First-principles data

According to GGA-PBEsol, scandium aluminate [R3c] ((0001) in-plane biaxial strain of +0.8%) has an energy relative to the unstrained cell of 1.774 meV/atom and a mean in-plane stress, positive in tension of 3.763 GPa. At the PET-MAD-S 1.6+D3(BJ) (machine-learned potential) level, CuBiSeCl2 [Cmcm] (+2.4% biaxial strain in the (001) plane) shows an energy relative to the unstrained cell of 4.017 meV/atom and a mean in-plane stress, positive in tension of 1.176 GPa. According to PET-MAD-S 1.6 (machine-learned potential), WReO6 [P4/mmm] has a volume of 13.4 Å³ per atom. According to PW91, ZrCuPb [P6_3/mmc] ((0001) in-plane biaxial strain of +1.2%) has a density of states within about 0.2 eV of the Fermi level of 0.416 states/eV per atom, an energy relative to the unstrained cell of 3.304 meV/atom and a mean in-plane stress, positive in tension of 1.925 GPa. According to MACE-MPA-0 (machine-learned potential), Mn4AuZn3 [P4/mmm] (+1% uniaxial strain along [100]) has a volume of 14.6 Å³ per atom. According to GGA-PBEsol, TiNiSi2 [P4/mmm] (remark: without LO-TO splitting) has a highest zone-center phonon of 411 cm⁻¹. According to GGA-PBEsol, Y4InN5 [Immm] (at the lattice parameters of Sc4InN5) (remark: doubtful: the gap is so narrow that the bands may be inverted) has an electron effective mass of 0.19 electron masses. According to GGA-PBE, rhombohedral BTO ((0001) in-plane biaxial strain of -2.4%) has a lattice constant a of 5.588 Å, a lattice constant c of 7.117 Å, a density of 6.036 g/cm³, a mean distance to the nearest neighbour of 2.063 Å, a shortest distance from Ba to its first shell of neighbours of 2.786 Å and a longest distance from Ba to its first shell of neighbours of 2.954 Å. Measurements on unstrained BaTiO3 (R3m) find a = 5.655, c = 6.953 Å (diffraction). Measurements on unstrained BaTiO3 (perovskite, P4mm) find a density of 6.02 g/cm³. According to HSE06@PBE, Cd3ZnSe4 [Cm] ((010) in-plane biaxial strain of +2%) has a calculated smallest direct gap of 1.364 eV. At the r²SCAN level, Ti4Mo4C5 [Cm] shows a volume of 12.0 Å³ per atom. At the WC level, YbMn2Sb2 [P-3m1] ((0001) in-plane biaxial strain of -3%) shows a magnetic moment of 0.00 μB per atom. At the HSE06@PBE level, orthorhombic tantalum(V) nitride ((001) in-plane biaxial strain of -3.6%) shows a calculated smallest direct gap of 2.661 eV.